| formula | space group | system | functional | remark | result | measured |
|---|---|---|---|---|---|---|
| Ba$_2$B$_6$O$_9$(OH)$_4$ | P2$_1$ | - | rVV10 | - | a 6.855 Å; b lattice parameter 8.778 Å; c 8.500 Å; beta 100.62 ° | - |
| Cu2Sb | P4/nmm | - | r2SCAN | - | formation energy per atom 0.03 eV atom⁻¹ | formation enthalpy = -12 kJ/mol (thermochemical compilation) |
| KNb3O8 | Cmcm | - | rev-vdW-DF2 | without LO-TO splitting | highest phonon wavenumber at q = 0 (without LO–TO splitting) 966 1/cm | - |
| Tb$_4$GaSbS$_9$ | Aea2 | - | HSE06 | 4f levels left out | computed E$_g$ 3.13 eV | band gap = 2.44 eV (orthorhombic) |
| UO | Fm-3m | - | SCAN | - | local spin moment on U 1.58 Bohr magnetons | - |
| fluorite-type AuIn$_2$ | - | - | vdW-DF3-opt2 | - | mean atomic volume 24.2 A^3/atom | volume = 22.91 Å³/atom (diffraction) |
| demicheleite-(Cl) (BiSCl) | Pnma | on the r2SCAN+rVV10 structure | an optimally tuned hybrid with spin-orbit coupling | - | computed min. direct gap 2.20 eV | band gap = 1.89 eV (SbSI type) |
| ReCl$_3$ | R-3m | - | PBE | it relaxed far from the starting structure | formation energy per atom -0.73 eV atom⁻¹ | formation enthalpy = -264 kJ/mol (298 K) |
| Zr$_2$InC MAX phase | P6$_3$/mmc | - | r2SCAN+rVV10 | - | isotropic shear modulus 91.0 GPa; Young's modulus (isotropic average) 221 GPa; ν$_{iso}$ 0.217; elastic constant C$_{11}$ 270 GPa; elastic constant C$_{12}$ 67.8 GPa; elastic constant C$_{13}$ 65.2 GPa | - |
| chalcopyrite AgInSe$_2$ | - | - | BLYP | - | formation energy per atom -0.48 eV atom⁻¹ | formation enthalpy = -241.8 kJ/mol, or -0.6265 eV/atom |
| MnSiO$_3$ | P2$_1$/c | - | r2SCAN | - | mean atomic volume 11.6 A^3/atom | volume = 11.39 Å³/atom (diffraction) |
| K4Nb6O17 | Pna21 | - | LDA | - | formation energy per atom -2.87 eV atom⁻¹ | - |
| RuIn$_3$ | P4$_2$/mnm | - | rev-vdW-DF2 | - | formation energy per atom -0.12 eV atom⁻¹ | - |
| rock-salt SnTe | Fm-3m | - | SCAN | - | K$_0$ 43 GPa | bulk modulus = 43.3 GPa (cubic, single crystal, 250 K, from single-crystal elastic constants) |
| gillespite I (BaFeSi$_4$O$_{10}$) | - | - | LDA | - | a 7.439 Å; c 15.982 Å | a = 7.495, c = 16.05 Å (gillespite, X-ray diffraction) |
| VAu$_2$ | Cmcm | - | AM05 | - | formation energy per atom -0.03 eV atom⁻¹ | - |